First-principles data

Calculations on 2H-S2W [P6_3/mmc] with GFN1-xTB (tight binding) (remark: doubtful: it relaxed to a cell whose proportions differ from the given one's by over 8%) yield a mean atomic volume of 17 Å³/atom. Experiment gives S2W (P63/mmc) a volume of 17.68 Å³/atom (diffraction).

With HISS, we obtain for HgSeTe2Zn2 [Imm2] (+1% uniaxial strain parallel to [010]) a frequency of the lowest Γ-point optical mode (negative values denote imaginary frequencies) of 33.33 cm^-1.